orthorhombic CdAuCsSe2 (space group Cmme), +1.5% biaxial strain in the (001) plane, other dimensions held by RS-DDH → calculated energy band gap 3.13 eV
trigonal Ga2Cu2S5 (space group P-3m1), on the lattice of Mn2Ga2S5 by LDA → calculated energy band gap 0.00 eV
monoclinic ScLaNa2SeS3 (space group Pm), on the lattice of Na2YScSeS3 by HSE06 → calculated energy band gap 2.56 eV
tetragonal NbZr2ScO8 (space group I-4) by GW (G0W0 from r2SCAN) → calculated energy band gap 4.92 eV
tetragonal ZnP2 (space group I4122) by DD-r2SCANH → calculated energy band gap 1.63 eV; vs experimental value: ZnP2 (P43212): band gap = 2.1 eV (single crystal, indirect gap)
tetragonal CsFr2H3 (space group I4/mmm) by HSE06 → calculated energy band gap 2.94 eV
triclinic Nb5TaAs2P4 (space group P1) by r2SCAN → calculated energy band gap 0.00 eV
ferroelectric TaLiO3, +3% uniaxial strain along [0001] by mBJ → calculated energy band gap 5.08 eV; vs experimental value: unstrained TaLiO3 (R3c): band gap = 4.7 eV